First-principles data

We ran PET-OMAD-S (machine-learned potential) on Al9Ta2Ti (C2/m) and found that its Debye temperature ΘD from the average sound velocity is 506.6 K. We ran PET-OMat-S (machine-learned potential) on the (100) surface of Ti3Cr2N5 (C2/m) (17.0 Å film) and found that its surface energy is 2.25 J m⁻². We ran HSE03 on Ti3VO8 (Cm) and found that its magnetic moment is 0.08 μB/atom. When an In4NP3(11-20) slab (R3m) (10.2 Å thick) is calculated with GGA-PBE, the nearest-neighbor distance averaged over all atoms is 2.403 Å, the film thickness t from the outermost nuclear positions is 8.995 Å and the smallest interatomic separation is 2.093 Å. When a Ni2GeSi(010) slab (P21/m) (5.1 Å thick) is calculated with RPBE, the work function φ is 4.18 eV. We ran GGA-PBEsol on neutral V_Nb (site 4 of 4) in Nb2TaP3 (Cm) (relative to the pure elements, supercell of 36 atoms) (remark: doubtful) and found that its formation energy E_f is 4.76 eV. When the (110) surface of Al (Fm-3m) (5.7 Å film) is calculated with SevenNet-0 (machine-learned potential), the surface energy is 0.73 J m⁻². As measured, Al (Fm-3m) has a mean surface energy of 1.08 J/m² (solid at melting point). We ran GGA-PBE on a free-standing 2D crystal of ZrTiPTe2 and found that its DOS within ~0.4 eV of EF is 0.444 states/eV per atom. When the (110) surface of zinc-blende GaAs (F-43m) (10.2 Å film) is calculated with HSE06@PBE, the conduction band minimum below the vacuum level is 3.81 eV. As measured, the (110) surface of GaAs (F-43m) has an electron affinity of 4.07 eV (single crystal, (110) face, photoelectric threshold minus gap). We ran GGA-PBEsol on TiO2 (Pnma) and found that its V/N is 16.5 Å³/atom. In the lab, TiO2 (P42/mnm) shows a volume of 10.41 Å³/atom (diffraction). When NiFe (Pm-3m) is calculated with GGA-PBEsol, the density is 8.618 g cm⁻³, the nearest-neighbor distance averaged over all atoms is 2.429 Å, the average bond length from Fe to its 8 closest atoms is 2.429 Å and the average bond length from Ni to its 8 closest atoms is 2.429 Å. As measured, NiFe (tetrataenite, P4/mmm) has a density of 8.275 g/cm³ (calculated from cell). We ran GGA-PBEsol on a SrBa4(100) slab (I4/m) (5.4 Å thick) and found that its DOS within ~0.2 eV of EF is 1.883 states/eV per atom. We ran GGA-PBEsol on NaLiAl2O4 (C2/m) and found that its lowest q = 0 optical phonon frequency ν_opt (minus sign if imaginary) is 180.6 cm^-1, its mean high-frequency relative permittivity is 3.039 and its long-wavelength refractive index n∞ averaged over polarisation directions is 1.743. We ran PBE+D3(BJ) on a free-standing 2D crystal of gallium(II) selenide (GaSe) (P-6m2) (1 monolayer) and found that its calculated min. direct gap is 2.136 eV. Experimentally, bulk GaSe (ε, P-6m2) has a smallest direct gap of 2.13 eV (single crystal, 4.2 K, magneto-optical absorption). When a CuMg2(010) slab (Fddd) (6.7 Å thick) is calculated with GGA-PBEsol, the work function φ is 3.75 eV. We ran GGA-PBE on A15 PtTi3 and found that its DOS within ~0.4 eV of EF is 1.189 states/eV per atom. When ZnCd2MgO4 (P3m1) is calculated with GGA-PBEsol, the a is 3.396 Å, the c-axis length is 11.21 Å, the density is 5.612 g cm⁻³, the nearest-neighbor distance averaged over all atoms is 2.041 Å and the smallest interatomic separation is 1.945 Å. We ran SevenNet-0 (machine-learned potential) on Al2In2SiO8 (C2/m) and found that its G_VRH is 61.65 GPa, its aggregate Young's modulus Y (VRH) is 162.1 GPa, its highest Γ-point phonon frequency of the simulation cell is 811.5 cm^-1, its Hill-averaged Poisson ratio is 0.315, its polycrystalline longitudinal elastic wave velocity vl is 6.778 km s⁻¹ and its isotropic aggregate VS is 3.526 km s⁻¹. When Te substituting for Br in CdI2-type MgBr2 (P-3m1) (under -0.5% of biaxial strain in the (0001) plane, 1 in 18) is calculated with MACE-MPA-0+D3(BJ) (machine-learned potential), the substitution energy is 2.84 eV. We ran r²SCAN on a tetragonal calcium acetylide(110) slab (16.2 Å thick) and found that its VBM depth below vacuum is 5.17 eV. When TaTiSi4 (P21/m) is calculated with MS2 (remark: doubtful: it includes the strain energy of another functional's geometry), the heat of formation is -0.28 eV atom⁻¹. We ran GGA-PBE on a VNbN2(11-20) slab (P3m1) (6.2 Å thick) and found that its nearest-neighbor distance averaged over all atoms is 1.896 Å, its film thickness t from the outermost nuclear positions is 4.895 Å and its smallest interatomic separation is 1.793 Å. When a neutral C-on-Ge antisite in Si3CGe2 (I-4m2) (30-atom cell, from the pure elements) is calculated with GGA-PBEsol, the formation energy E_f is -0.05 eV. When manganese pyrovanadate (Mn2V2O7) (C2/m) is calculated with GGA-PBEsol (remark: doubtful: this method may have relaxed the cell to another structure than the given one), the V/N is 12.0 Å³/atom. Measurements on it find a volume of 12.85 Å³/atom (diffraction).